Q: What does PET-OMat-S (machine-learned potential) give for MgCu2HfO4 (P-6m2)?
A: The elastic stiffness coefficient c44 is 25.74 GPa.

Q: What does SevenNet-0+D3(BJ) (machine-learned potential) give for ferroelectric LN?
A: The elastic stiffness coefficient c44 is 45.98 GPa, the Poisson's ratio (Voigt–Reuss–Hill average) is 0.291, the longitudinal sound velocity vl (polycrystalline) is 6.125 km s⁻¹, the transverse elastic wave velocity in the polycrystal is 3.325 km s⁻¹ and the Debye temperature derived from elastic moduli is 500.3 K.
In experiments on it, the C44 is 60 GPa (trigonal, 298 K), the Poisson's ratio is 0.25, the longitudinal speed of sound is 6.57 km/s (acoustic velocity for backward Brillouin scattering), the transverse speed of sound is 3600 m/s, or 3.6 km/s (single crystal, quasi-shear wave, about 5 deg from Z axis in Y-Z plane) and the Debye temperature is 583 K (4 to 10 K, calorimetric, niobium-rich crystal, heat capacity).

Q: What does MACE-MPA-0 (machine-learned potential) give for Pb2Si6C7Ge (P3m1)?
A: The elastic stiffness coefficient c44 is 4.08 GPa and the Poisson's ratio (Voigt–Reuss–Hill average) is 0.386.

Q: What does revPBE+D3(BJ) give for Al (Fm-3m) (started as I4/mmm)?
A: The elastic stiffness coefficient c44 is 51.98 GPa and the E − E_fcc is -4.87 meV/atom.
Measurements on it find a C44 of 28.5 GPa (cubic, single crystal, 298 K).

Task: estimate the DFT (PBEsol) result for Ta (Im-3m).
Answer: elastic stiffness coefficient c44 79.49 GPa
Experimentally, it has a C44 of 82.6 GPa (cubic, single crystal, 298 K).

Task: estimate the PET-MAD-S 1.6+D3(BJ) (machine-learned potential) result for TiSn4S8Se2 (P3m1).
Answer: elastic stiffness coefficient c44 10.09 GPa

Q: What does SevenNet-l3i5 (machine-learned potential) give for Ru3Co3Al2 (P-6m2)?
A: The elastic stiffness coefficient c44 is 37.17 GPa.

Q: What does MACE-MPA-0 (machine-learned potential) give for Fe9PtNi2 (P4/mmm)?
A: The elastic stiffness coefficient c44 is 120.2 GPa.

Q: What does PET-OMat-S+D3(BJ) (machine-learned potential) give for Al2SeS (P-6m2)?
A: The elastic stiffness coefficient c44 is 9.50 GPa and the Poisson's ratio (Voigt–Reuss–Hill average) is 0.253.

Task: estimate the DFT (r2SCAN) result for L12 YIn3.
Answer: elastic stiffness coefficient c44 29.14 GPa, Poisson's ratio (Voigt–Reuss–Hill average) 0.294, longitudinal sound velocity vl (polycrystalline) 3.675 km s⁻¹, transverse elastic wave velocity in the polycrystal 1.984 km s⁻¹ and Debye temperature derived from elastic moduli 226.7 K

Q: What does MACE-MPA-0+D3(BJ) (machine-learned potential) give for Ga4TeSe2S (P3m1)?
A: The elastic stiffness coefficient c44 is 12.10 GPa and the Poisson's ratio (Voigt–Reuss–Hill average) is 0.262.

Q: What does MACE-MPA-0 (machine-learned potential) give for Co5Ag2Cu (P3m1)?
A: The elastic stiffness coefficient c44 is 36.36 GPa, the Poisson's ratio (Voigt–Reuss–Hill average) is 0.332, the longitudinal sound velocity vl (polycrystalline) is 4.820 km s⁻¹, the transverse elastic wave velocity in the polycrystal is 2.418 km s⁻¹ and the Debye temperature derived from elastic moduli is 343.2 K.

Q: What does MACE-MPA-0 (machine-learned potential) give for Ni6BSn2 (P-62m)?
A: The elastic stiffness coefficient c44 is 64.04 GPa, the Poisson's ratio (Voigt–Reuss–Hill average) is 0.379, the longitudinal sound velocity vl (polycrystalline) is 4.723 km s⁻¹, the transverse elastic wave velocity in the polycrystal is 2.087 km s⁻¹ and the Debye temperature derived from elastic moduli is 301.6 K.

Q: What does PET-OMat-S (machine-learned potential) give for BeCd3O4 (I-42m)?
A: The elastic stiffness coefficient c44 is 47.18 GPa, the Poisson's ratio (Voigt–Reuss–Hill average) is 0.371, the longitudinal sound velocity vl (polycrystalline) is 5.007 km s⁻¹, the transverse elastic wave velocity in the polycrystal is 2.270 km s⁻¹ and the Debye temperature derived from elastic moduli is 318.3 K.

Q: What does PET-OMAD-S (machine-learned potential) give for YGaN2 (P3m1)?
A: The elastic stiffness coefficient c44 is 10.72 GPa, the Poisson's ratio (Voigt–Reuss–Hill average) is 0.409, the longitudinal sound velocity vl (polycrystalline) is 5.486 km s⁻¹, the transverse elastic wave velocity in the polycrystal is 2.156 km s⁻¹ and the Debye temperature derived from elastic moduli is 297.8 K.

Task: estimate the DFT (LDA) result for copper indium selenide (CuInSe2) (P-4m2) (at a pressure of 2 GPa) (remark: doubtful: the k-mesh, or the interpolation on it, may be too coarse).
Answer: elastic stiffness coefficient c44 30.80 GPa, Poisson's ratio (Voigt–Reuss–Hill average) 0.372, longitudinal sound velocity vl (polycrystalline) 4.205 km s⁻¹, transverse elastic wave velocity in the polycrystal 1.897 km s⁻¹ and Debye temperature derived from elastic moduli 224.0 K
In the lab, CuInSe2 (I-42d) at ambient pressure shows a Poisson's ratio of 0.35 (polycrystal, 295 K, from pulse-echo speeds of sound) and a transverse speed of sound of 1.982 km/s (polycrystal, 295 K, ultrasonic pulse-echo). In the lab, CuInSe2 (chalcopyrite, I-42d) at ambient pressure shows a Debye temperature of 218 K. In the lab, CuInSe2 (diamond-like, I-42d) at ambient pressure shows a longitudinal speed of sound of 3.77 km/s (literature experiment).